DFT results

Compound & Symmetry & System & experimental value & Method & Formation energy [eV per atom] \\
\hline
MnRuF$_{7}$ & P3m1 & - & - & r²SCAN+U & -2.3 \\
CaHg$_{2}$Al$_{2}$ & I4/mmm & spin polarisation off & - & r²SCAN & -0.3 \\
chromium(III) phosphate & I4$_{1}$md & - & - & r²SCAN+U & -2.2 \\
K$_{2}$ZnTe$_{2}$ & Ibam & - & - & GGA-PBE & -0.9 \\
Ge$_{2}$P$_{2}$S$_{6}$ & P2$_{1}$/c & - & - & r²SCAN+D4 & -0.3 \\
Pb$_{2}$AlSbO$_{6}$ & R3 & - & - & r²SCAN+rVV10 & -2.0 \\
CrFe$_{2}$Ge$_{3}$ & Cmmm & - & - & r²SCAN & 0.0 \\
CsAg$_{2}$F$_{5}$ & C2/c & - & - & r²SCAN & -1.8 \\
Ta$_{8}$W$_{3}$Re$_{5}$S$_{2}$ & P4mm & - & - & r²SCAN+rVV10 & -0.5 \\
Li$_{2}$IrGa & F$\bar{4}$3m & - & - & r²SCAN & -0.4 \\
Cs$_{3}$KO$_{2}$ & R$\bar{3}$m & - & - & r²SCAN & -1.1 \\
BSCl & Amm2 & - & - & rev-vdW-DF2 & -0.7 \\
Ca$_{3}$Fe$_{5}$O$_{11}$ & Pm & - & - & r²SCAN+U & -2.2 \\
MgBe$_{2}$Al$_{2}$C$_{3}$ & P$\bar{3}$m1 & - & - & r²SCAN & -0.1 \\
CrAl$_{8}$ & R$\bar{3}$ & - & - & r²SCAN & 0.0 \\
TiVCo2 & P3m1 & - & - & GGA-PBEsol & -0.3 \\
EuLuAl$_{2}$O$_{6}$ & Pmc2$_{1}$ & - & - & r²SCAN & -3.4 \\
WRu$_{2}$B & C2/m & - & - & r²SCAN & -0.2 \\
KSc(SO$_{4}$)$_{2}$ & C2/m & - & - & PBE0 & -2.1 \\
VNiGa & F$\bar{4}$3m & - & - & r²SCAN & -0.3 \\
Y$_{4}$MnFe$_{3}$O$_{12}$ & P2$_{1}$/c & - & - & HSE06 & -2.8 \\
LuAuSe$_{2}$ & R$\bar{3}$m & - & - & r²SCAN+rVV10 & -1.2 \\
Rh2BeAl & P21 & - & - & r²SCAN & -0.7 \\
BiMg$_{2}$AlO$_{6}$ & C2/m & - & - & r²SCAN & -2.1 \\
MgZnTiO$_{4}$ & P4$_{3}$22 & - & - & r²SCAN & -2.8 \\
Cd2TcO4 & Pbam & - & - & r²SCAN & -1.4 \\
osmium tetrachloride & Cmmm & - & OsCl4 (cubic, P4332): formation enthalpy = -255 kJ/mol, or -0.529 eV/atom (298 K) & r²SCAN & -0.6 \\
Li$_{4}$Sr$_{3}$Ti$_{2}$N$_{6}$ & C2/m & - & - & r²SCAN & -1.1 \\
BaLu$_{2}$CdO$_{5}$ & Cmcm & - & - & r²SCAN & -3.0 \\
Ag$_{3}$Sb & I4/mmm & - & Ag3Sb (Pmm2): formation enthalpy = 1.13 kJ/mol (powder, EMF of galvanic cells against temperature) & r²SCAN & 0.1 \\
Th2Ir2C & P-3m1 & - & - & r²SCAN & -0.2 \\
NaFeS$_{2}$ & R3m & - & - & r²SCAN & -0.8 \\